DFT results

At the PET-OMat-S+D3(BJ) (machine-learned potential) level, InF3 (space group P-3m1, #164) shows a volume of 13 A^3/atom. Measurements on InF3 (R-3c) find a volume of 15.19 Å³/atom (diffraction).
According to DFT-PBE, Fe (space group I4/mmm, #139) (biaxially strained by -2.4% in the (110) plane) has a volume of 11 A^3/atom. As measured, unstrained Fe (Im-3m) has a volume of 11.64 Å³/atom (10 K, diffraction).
At the r²SCAN+rVV10 level, Sc5SbSe2Te7 (space group P3m1, #156) shows a volume of 29 A^3/atom.
According to DFT-PBE, Hf3N4 (space group Fd-3m) has a volume of 13 A^3/atom. When Hf3N4 (I-43d) is measured, the volume is 10.75 Å³/atom (diffraction).
According to DFT-PBEsol, GaB3P4 (space group P-43m, #215) (ordered, space group P-43m) has a volume of 13 A^3/atom.
According to DFT-PBEsol, Al5AsSb4 (space group R3m, #160) (biaxially strained by -1% in the (0001) plane) has a volume of 28 A^3/atom.
According to GFN1-xTB (tight binding), TiW2NbS8 (space group P3m1, #156) has a volume of 17 A^3/atom.
According to SCAN, rock salt InAs has a volume of 23 A^3/atom. In the lab, InAs (F-43m) shows a volume of 27.79 Å³/atom (diffraction).